Simulation summary

Compound  Symmetry  System  Method  Remark  Result  experiment
Ni3InSn5  P6/mmm  neutral N interstitial, 27-atom cell  r2SCAN+SOC  -  DOS within ~0.4 eV of E_F 0.506 states/eV per atom  -
Cu2SnCl6  R3  Pb_Cu (site 2 of 2), 1 in 8  DD-r2SCANH  -  calculated largest spacing between adjacent energy levels near the Fermi level 1.922 eV; total magnetic moment per cell 1 Bohr magnetons; maximum local spin moment 0.306 Bohr magnetons  -
InMn2GaO6  R3  Cl_O (3-fold site), 1 in 24  HSE06  doubtful: it includes the strain energy of another functional's geometry  substitution energy E_sub 2.01 eV  -
SrCrF4  I4/mcm  S substituting for F, 1 in 16  PBEsol+DMFT  -  highest long-lived on-site d-electron moment in the paramagnetic (PM) phase 3.954 Bohr magnetons; largest instantaneous d-electron local moment 4.002 Bohr magnetons  -
TiP2S6  R3  -  r2SCAN+D3(BJ)  -  V/N 21.9 A^3/atom  TiP2S6 (Fdd2): volume = 24.13 Å³/atom (diffraction)
La3BiSe2  P-3m1  -  r2SCAN  -  V/N 31.1 A^3/atom  -
Ba2Cd2As3  C2/m  Cu_Cd (site 2 of 2), 1 in 12  PET-OMat-S (machine-learned potential)  -  substitution energy E_sub 0.69 eV  -
In4AlP2As3  Cm  neutral In vacancy (site 1 of 4), 30-atom cell  r2SCAN  -  mean outward relaxation of the nearest neighbours around the defect -0.104 angstrom; maximum change in position of a host atom 0.402 angstrom  -
AgF2H(11-20)  R-3m  9.2 Å film  WC  -  CBM depth below vacuum 4.05 eV  -
Pd25Ge9  P-3  Pt_Pd (next to 3 Ge and 9 Pd), 1 in 25  r2SCAN  -  DOS within ~0.4 eV of E_F 0.416 states/eV per atom  -
NbRh  P21/m  (010) surface, 6.8 Å film  HSE03  -  WF 4.55 eV  -
Mg11AuZn2Ga2  P1  far pair  r2SCAN  -  DOS within ~0.4 eV of E_F 0.350 states/eV per atom  -
Sc4ZrNi5  P4/mmm  -  WC  -  DOS within ~0.2 eV of E_F 0.821 states/eV per atom  -
Co2AgAl  P-6m2  Mg substituting for Ag, 1 in 9  r2SCAN  doubtful  spin polarization near E_F -37.53 %; total magnetic moment per cell 24.71 Bohr magnetons; maximum local spin moment 1.525 Bohr magnetons  -
Co4NiCu2(11-20)  R-3m  3.7 Å film  PBEsol  -  WF 4.49 eV  -
MgY4Zn2Al(10-10)  R-3m  4.4 Å film  r2SCAN+D3(BJ)-ATM  -  WF 3.26 eV  -